Simulation summary

gallium(II) telluride [R3̄m, rhombohedral], two-dimensional (2D) nanosheet, layer count 3
functional: GAM
computed smallest direct gap: 1.054 eV
experiment: GaTe (P63/mmc): smallest direct gap 1.45 eV (film, optical transmission)

(010) Ba₆PN₂ surface [C2/m, monoclinic], slab thickness = 6.2 Å
functional: DFT-PBEsol
work function: 2.42 eV

intermetallic RuNiCu [P3m1, trigonal], substitutional silver on the ruthenium site (Ag_Ru), 1/9 substitution
functional: optB86b-vdW
remark: doubtful: it includes the strain energy of another functional's geometry
substitution energy: 0.55 eV

Ta3AlC2 [P63/mmc], Mg substituting for Al, 1 in 8
functional: DFT-r2SCAN
substitution energy: 0.92 eV